Simulation summary

## ordered K<sub>0.5</sub>Na<sub>0.5</sub>F [No. 166]
GGA-PBEsol results
frequency of the lowest Γ-point optical mode (negative values denote imaginary frequencies): 135.2 cm-1

## Cr3Si-type AsV<sub>3</sub>, +1.5% biaxial strain in the (110) plane
PET-OMat-S (machine-learned potential) results
strain-induced change in total energy: 5.460 meV/atom
⟨σ<sub>∥</sub>⟩ (tension positive): 4.384 GPa

## tungsten carbide (WC) [No. 186]
PET-OMAD-S (machine-learned potential) results
formation energy: 0.5 eV per atom
measured: WC (hexagonal, P-6m2): formation enthalpy -38.1 kJ/mol, or -0.197 eV/atom (298 K, error above 10%)

## As<sub>2</sub>In<sub>4</sub>PSb [No. 156]
GFN1-xTB (tight binding) results
remark: without LO-TO splitting
highest phonon wavenumber at q = 0 (without LO–TO splitting): 329 cm-1

## Mn<sub>6</sub>NiPt [No. 123]
LDA results
remark: doubtful
formation energy: 0.0 eV per atom

## ordered CoGe<sub>0.5</sub>Si<sub>0.5</sub> [No. 4]
GGA-PBEsol results
shortest Si–X distance (X in the first shell): 2.311 angstrom
longest Si–neighbour distance in the first coordination sphere: 2.810 angstrom

## zircon-type LuPO4 [I41/amd]
GGA-PBEsol results
frequency of the lowest Γ-point optical mode (negative values denote imaginary frequencies): 112.4 cm-1
ε<sub>∞</sub> (isotropic average): 3.397
long-wavelength refractive index n<sub>∞</sub> averaged over polarisation directions: 1.843
linear birefringence (e-ray index minus o-ray index): 0.103
measured: refractive index 1.675 (at 589 nm, in the basal plane)

## AlNaTe<sub>2</sub> [No. 140]
HSE results
calculated E<sub>g</sub>: 2.0 eV

## Co<sub>5</sub>Fe<sub>9</sub>Ni<sub>2</sub> [No. 123], -1.2% uniaxial strain along [100]
GGA-PBEsol results
volume: 11 Å³ per atom

## Li<sub>2</sub>NbO<sub>6</sub>Ta [No. 148]
SevenNet-l3i5 (machine-learned potential) results
volume: 11 Å³ per atom

## ordered Si<sub>0.5</sub>Sn<sub>0.5</sub> [No. 44]
GGA-PBE results
volume: 28 Å³ per atom

## h-BN [P63/mmc], -0.75% biaxial strain in the (0001) plane
LDA results
calculated min. direct gap: 3.449 eV
measured: BN (hexagonal (layered), P63/mmc): smallest direct gap 6.42 eV (film, 300 K, photocurrent excitation spectroscopy)